First-principles data

Compound  Symmetry  Theory  Atomic volume [Å^3/atom]  measured
InNd₄SbS₉  P4₃2₁2  r2SCAN+D3  23.9  volume = 23.53 Å³/atom (293 K, diffraction)